Task: estimate the HISS result for SnGe4Pb7 (P3m1, #156).
Answer: density of electronic states g(E) within roughly 0.4 eV on either side of the Fermi level 0.451 states/eV per atom

Task: estimate the PBEsol result for Ta3W2 (I4/mmm, #139).
Answer: cell volume per atom 16.7 Å³ per atom

Task: estimate the HSE06+D3 result for GaCl3 (P-1, #2) (3 GPa) (remark: without LO-TO splitting).
Answer: highest optical phonon frequency at Γ 456 cm^-1

Experiment gives HfO2 (phase not stated) a thermal conductivity of 1.73 W/(m K) (ceramic, density 9.0 g/cm3).
Task: estimate the PBEsol result for HfO2 (C2/m).
Answer: lowest Γ-point phonon frequency excluding acoustic modes (imaginary reported as negative) 74.22 cm^-1, Tr(κL)/3 at 300 K 9.501 W/m-K and κl,avg (300 K, no isotope scattering) 9.524 W/m-K

Q: What does PBEsol give for Cu7In (Fm-3m) (on the lattice of Pt7In)?
A: The density of electronic states g(E) within roughly 0.2 eV on either side of the Fermi level is 0.265 states/eV per atom.

Q: What does PBEsol give for Rb5AuI4 (I4/mmm, #139)?
A: The bulk modulus B0 is 11 GPa.

Q: What does PBEsol give for SnPb4S2Te3 (Cm)?
A: The ΔHf is -0.41 eV per atom.

Q: What does vdW-DF-C09 give for MoNi5 (Cmmm, #65) (remark: doubtful: it includes the strain energy of another functional's geometry)?
A: The ΔHf is -0.06 eV per atom.

Task: estimate the SCAN result for RhGe2 (Fm-3m, #225) (at the lattice parameters of RhSn2).
Answer: calculated energy band gap 0.00 eV

Q: What does r2SCAN give for TiW2N3 (R32, #155)?
A: The ΔHf is -0.90 eV per atom.

Q: What does PBEsol give for SrThBr6 (R-3, #148)?
A: The C33 is 18.65 GPa, the C44 is 8.88 GPa, the νH is 0.269, the longitudinal sound velocity vl (polycrystalline) is 2.017 km s⁻¹, the aggregate shear-wave velocity VS is 1.133 km s⁻¹ and the ΘD (elastic) is 113.1 K.

Task: estimate the r2SCAN result for Ti3In (I4/mmm, #139) (+2% axial strain along [001] at fixed cross-section).
Answer: density of electronic states g(E) within roughly 0.2 eV on either side of the Fermi level 0.810 states/eV per atom, mean magnitude of the group velocity on the Fermi surface 2.733 10⁵ m/s, energy difference ΔE with respect to the unstrained lattice 3.758 meV per atom and applied uniaxial stress (σ > 0 for tension) 3.378 GPa

Task: estimate the PBEsol result for ordered Ba0.5Sr0.5 (P-3m1, #164) (remark: doubtful).
Answer: e-ph resistivity at 300 K (I ∥ ab) 100.1 uOhm cm, phonon-limited resistivity along the c axis at 300 K 147.3 uOhm cm, electron-phonon coupling constant λ 0.639 and electronic mean free path at T = 300 K 3.779 nm

Task: estimate the HSE06 result for RaTiO3 (Pm-3m).
Answer: calculated energy band gap 3.02 eV

Q: What does r2SCAN give for CaRh2TlSi (I4mm, #107) (5 GPa)?
A: The lowest Γ-point phonon frequency excluding acoustic modes (imaginary reported as negative) is 106.8 cm^-1.

Q: What does HISS give for TaAu4 (I4/m, #87)?
A: The density of electronic states g(E) within roughly 0.2 eV on either side of the Fermi level is 0.472 states/eV per atom.

Task: estimate the PET-MAD-S 1.6 (machine-learned potential) result for ordered Hg0.25Zn0.75Se0.25Te0.75 (R3m, #160) (2 GPa) (remark: without LO-TO splitting).
Answer: highest optical phonon frequency at Γ 223 cm^-1

Q: What does PBEsol give for In6As5N (P31m, #157) ((10-10) biaxial strain, ε∥ = +1%, ε⊥ = 0) (remark: without LO-TO splitting)?
A: The highest optical phonon frequency at Γ is 464 cm^-1.

In experiments on unstrained WS2 (R3m), the volume is 17.74 Å³/atom (diffraction).
Q: What does PET-OMat-S+D3(BJ) (machine-learned potential) give for 3R-WS2 (R3m) (+1.5% biaxial strain in the (0001) plane)?
A: The cell volume per atom is 18.0 Å³ per atom.

Task: estimate the HSEsol result for wurtsalt ZnZrN2 (P3m1, #156) (-1.5% (0001) biaxial strain).
Answer: calculated direct band gap 3.684 eV

Task: estimate the HSE06 result for Sn2PtS3Se3 (Cm, #8) (+1% (001) biaxial strain).
Answer: calculated energy band gap 1.57 eV

Task: estimate the PBEsol result for ScAgSe2 (R3m, #160) (+3% axial strain along [0001] at fixed cross-section).
Answer: calculated energy band gap 0.65 eV

Task: estimate the PBEsol result for double perovskite LiLa2NbO6 (+1% (001) biaxial strain).
Answer: energy difference ΔE with respect to the unstrained lattice 1.240 meV per atom and mean in-plane stress σ∥ (positive = tensile) 1.547 GPa

Q: What does OFR2 give for RePd2PtO6 (Cmmm)?
A: The density of electronic states g(E) within roughly 0.2 eV on either side of the Fermi level is 0.603 states/eV per atom.